Calculated properties

r2SCAN+rVV10 predicts that TlAu4I5 in Cmm2 has an energy of formation of -0.14 eV per atom.
PBEsol predicts that lithium cesium sulfate in F-43m, no. 216 has a volume of 16.9 Å³ per atom. In experiments on CsLiSO4 (Pnma), the volume is 16.25 Å³/atom (diffraction).